Formula  Symmetry  Method  Result  measured
KCoH8  I-4m2, tetragonal  r2SCAN  formation energy 0.0 eV/atom  -
NiBe3  P63/mmc, hexagonal  r2SCAN  net magnetic moment 0.0 μB/atom  -
CsAlTeS  Cc  HSE06 with spin-orbit coupling  computed band gap 3.7 eV  -
CsDyZnTe3  Cmcm  r2SCAN  volume 37 Å³/atom  volume 35.46 Å³/atom (153 K, diffraction)
TlGaSe2 (thallium gallium diselenide)  I4/mcm, tetragonal  PBE  density 6.49 g/cm³; energy above competing phases 18 meV/atom; cohesive energy 3.04 eV/atom  density 6.72 g/cm³ (TlSe type, high-pressure form II, directly measured density)
Y4CuCo3O12  P-1, triclinic  r2SCAN+U  volume 10 Å³/atom  -
rhombohedral K2LiAlF6  R-3m  r2SCAN  volume 12 Å³/atom  volume 12.56 Å³/atom (diffraction)
MgMn2N2  C2/m, monoclinic  r2SCAN  density 5.14 g/cm³; energy above competing phases -14 meV/atom; cohesive energy 4.25 eV/atom; states at Fermi level 0.23 per eV per atom  -
Ag2HgSI2  Cmc21  PBE  formation energy -0.2 eV/atom  -
Rb2CrBr4  P4/mmm, tetragonal  r2SCAN+U  net magnetic moment 0.0 μB/atom  -
Be2AlB2  I4/mmm, tetragonal  r2SCAN  formation energy 0.0 eV/atom  -
triclinic magnesium pyroborate  -  PBEsol  density 2.91 g/cm³  density 2.92 g/cm³ (triclinic)
LiAc2TaO6  C2/m  r2SCAN  density 9.20 g/cm³; cohesive energy 6.75 eV/atom  -
GdNb4Ge  Cmcm  r2SCAN  computed band gap 0.0 eV  -
Cr2O3F  Pc, monoclinic  r2SCAN+U  density 4.81 g/cm³; energy above competing phases 38 meV/atom  -
La4Cu3Sb5As3  Pmm2, orthorhombic  r2SCAN+rVV10  volume 24 Å³/atom  -